DFT results

We ran DD-r²SCANH on antifluorite K2O and found that its calculated band gap is 4.68 eV.
In experiments on BiCdO2Cl (P21/m), the volume is 18.65 Å³/atom (293 K, diffraction). We ran r²SCAN+rVV10 on BiCdO2Cl (P21/m) and found that its average volume per atom is 18.6 Å³ per atom.
When CsInGe2Te6 (P1) is calculated with r²SCAN+rVV10, the calculated density is 5.25 g/cc, the formation energy with respect to competing phases is -9 meV per atom and the atomization energy per atom is 3.07 eV per atom.
When GeH3Br (Cmc21) is calculated with rev-vdW-DF2, the calculated band gap is 3.75 eV.
We ran HSEsol on Cu2ZnS2 (P-3m1) and found that its formation energy per atom is -0.42 eV per atom.
When Nb4RhSi (P4/mcc) (NSP calculation) is calculated with DFT (r2SCAN), the calculated density is 8.31 g/cc, the atomization energy per atom is 6.38 eV per atom and the D(E_F) is 1.08 per eV per atom.
We ran DFT (r2SCAN) on Ag2RuSbO6 (R-3) and found that its calculated density is 6.69 g/cc, its formation energy with respect to competing phases is 10 meV per atom and its atomization energy per atom is 4.11 eV per atom.
When MnNiP (F-43m) is calculated with DFT (r2SCAN), the net magnetization is 1.33 μB per atom.
When NaLi(N3)2 (P-1) is calculated with DFT (r2SCAN), the shear modulus is 13 GPa and the Young's modulus of elasticity is 34 GPa.
We ran DFT (r2SCAN) on YHfN2 (Fd-3m) and found that its net magnetization is 0.00 μB per atom.
We ran r²SCAN+U on Ba2CrF6 (P21/c) and found that its average volume per atom is 17.3 Å³ per atom.
When NaPbIF2 (I4mm) is calculated with HSE06+D3, the formation energy per atom is -2.08 eV per atom.